First-principles data

Au1 Ba2 Cu1 [P6$_3$/mmc] was studied in LDA, where its energy of formation equals -0.36 eV/atom.
Within BEEF-vdW, In1 Na1 Te2 [P$\bar{3}$m1] is found to have an elastic Debye temperature of 161.2 K.
Fe2Mn2Al [R-3m] was studied in GGA-PBEsol, where its lowest optical phonon at the zone centre (negative if imaginary) equals 220.1 cm⁻¹.
When GaSe (P63/mmc) is measured, the volume is 24.13 Å³/atom (diffraction). GaSe (gallium monoselenide) [C2/m] was studied in rev-vdW-DF2, where its volume equals 24.8 Å³/atom.
Within PET-OMat-S (machine-learned potential), IrAgCuAl [F-43m] (on the lattice of IrPdCuAl) is found to have a lowest optical phonon at the zone centre (negative if imaginary) of 143.6 cm⁻¹.
Al3 C1 N2 Ti6 [C2/m] (fixed Hf$_6$Al$_3$CN$_2$ cell) was studied in optB88-vdW, where its density of states within about 0.4 eV of the Fermi level equals 0.694 states/eV per atom.
Within TM, Cl1 S1 V1 [C2/m] (remark: doubtful: it includes the strain energy of another functional's geometry) is found to have an energy of formation of -1.20 eV/atom.
Within HSE, Ru1 Ta3 [Immm] is found to have a volume of 16.7 Å³/atom.
Within GGA-PBEsol, wurtzite-derived Mg$_2$PN$_3$ (-1% [001] uniaxial strain) is found to have a static permittivity of 9.8.
Within SCAN, Ge3 Mo1 Si1 W1 [Cm] is found to have a density of states within about 0.2 eV of the Fermi level of 0.132 states/eV per atom.
Ni1 Ti2 W1 [Fm$\bar{3}$m] was studied in MACE-MPA-0 (machine-learned potential), where its longitudinal speed of sound in a polycrystal equals 5.199 km/s, its transverse speed of sound in a polycrystal equals 2.518 km/s and its elastic Debye temperature equals 343.9 K.
Co1 Ge2 Hf1 [P4/nmm] was studied in HSE, where its elastic constant C44 equals 108.3 GPa, its Poisson's ratio (Hill average) equals 0.236, its longitudinal speed of sound in a polycrystal equals 5.145 km/s, its transverse speed of sound in a polycrystal equals 3.025 km/s and its elastic Debye temperature equals 399.5 K.
Within PET-OMat-S (machine-learned potential), La1 N2 Rh2 Sr1 [P$\bar{4}$m2] is found to have an elastic constant C44 of 30.37 GPa, a Poisson's ratio (Hill average) of 0.316, a longitudinal speed of sound in a polycrystal of 4.846 km/s, a transverse speed of sound in a polycrystal of 2.514 km/s and an elastic Debye temperature of 317.1 K.
Within r²SCAN, Zr2MoIn [P4/mmm] is found to have a calculated band gap of 0.00 eV.
Hg1 Mg2 Te5 Zn2 [R3m] was studied in HSE, where its calculated band gap equals 1.47 eV.
Within GAM, Ag1 Bi1 Cl6 Fr2 [Fm$\bar{3}$m] is found to have a mean electronic relative permittivity of 3.723, a long-wavelength refractive index (mean over directions) of 1.929 and a birefringence (extraordinary less ordinary index) of 0.000.
Within rMS-RPBEl, Cu1 Hf1 Zr2 [P4/mmm] (under biaxial strain of -0.8% in the (001) plane) is found to have a volume of 19.8 Å³/atom.
Within GGA-PBEsol, Ge1 S1 Sc2 [R$\bar{3}$m] is found to have a volume of 18.6 Å³/atom.
PbMnF6 [R-3m] was studied in GGA-PBEsol, where its energy of formation equals -2.39 eV/atom.
Cs1 Rb1 Te1 [F$\bar{4}$3m] was studied in OFR2, where its volume equals 53.4 Å³/atom.
AlNbO$_4$ (aluminum orthoniobate) [P2/c] was studied in MACE-MPA-0+D3(BJ) (machine-learned potential), where its bulk modulus equals 190 GPa.
Experiment gives Sr2TiO4 (I4/mmm) a volume of 13.58 Å³/atom (diffraction). Within SCAN+rVV10, layered perovskite distrontium titanate is found to have a volume of 13.5 Å³/atom.
Within HSE, Sn1 V6 W1 [Pm$\bar{3}$] is found to have a density of states within about 0.2 eV of the Fermi level of 0.580 states/eV per atom, a shear modulus (Hill average) of 84.87 GPa, a Young's modulus (Hill average) of 223.8 GPa, an elastic constant C11 of 334.3 GPa, an elastic constant C12 of 140.7 GPa and an elastic constant C44 of 77.72 GPa.
Within GGA-PBEsol, ScTiFe2Re2 [Imm2] is found to have a volume of 14.6 Å³/atom.